Simulation summary

Formula & Space group & System & expt. & Functional & Remark & ω$_{max}$(Γ) [1/cm] \\
\hline
Ag$_3$Hg$_2$ & C2/m & - & - & MACE-MPA-0 (machine-learned potential) & without LO-TO splitting & 108 \\
zinc telluride & P6$_3$mc & under 2 GPa & ZnTe (zinc blende, F-43m) at ambient pressure: highest zone-centre phonon = 177 cm⁻¹ (single crystal, 300 K, off-resonance Raman) & r2SCAN & without LO-TO splitting & 210 \\
C$_6$H$_4$ClNO$_2$ & P1 & - & - & rVV10 & without LO-TO splitting & 3136 \\
Al$_3$Bi$_5$Ga$_2$ & I$\bar{4}$m2 & keeping the Ga$_2$Al$_3$Sb$_5$ lattice & - & PBEsol & without LO-TO splitting & 338 \\
anti-ThCr2Si2-type BiLa$_2$O$_2$ & - & (001) biaxial strain, ε = -1.6% & - & r2SCAN & without LO-TO splitting & 450 \\
C$_2$HfN$_2$Ta$_3$ & P3m1 & - & - & MACE-MPA-0 (machine-learned potential) & without LO-TO splitting & 452 \\
CdMg$_2$S$_4$Zn & Amm2 & - & - & PET-OMAD-S+D3(BJ) (machine-learned potential) & without LO-TO splitting & 376 \\
Hf$_2$OTi$_2$ & P4/mmm & ε_[110] = +1%, uniaxial & - & r2SCAN & doubtful; without LO-TO splitting & 479 \\
Sr2AuAg & P4/mmm & - & - & PET-OMAD-S (machine-learned potential) & without LO-TO splitting & 134 \\
KAgPo & P4/nmm & - & - & PBEsol & without LO-TO splitting & 121 \\
Al$_3$LaPd$_4$ & R$\bar{3}$m & - & - & HSE06 & without LO-TO splitting & 331 \\
AlInLi$_2$S$_3$Se & P1 & (001) biaxial strain, ε = +0.8% & - & r2SCAN & without LO-TO splitting & 430 \\
lithium metagermanate & Cc & - & - & MACE-MPA-0+D3(BJ) (machine-learned potential) & without LO-TO splitting & 743 \\
In$_3$Rh$_2$ & P$\bar{3}$m1 & ε = -2.4% along [0001], all other strain components zero & - & PBEsol & without LO-TO splitting & 229 \\
Mg$_2$SSe$_3$Zn$_2$ & P3m1 & - & - & r2SCAN & without LO-TO splitting & 372 \\
Ag$_3$BiSe$_4$ & C2/m & - & - & PBEsol & without LO-TO splitting & 195 \\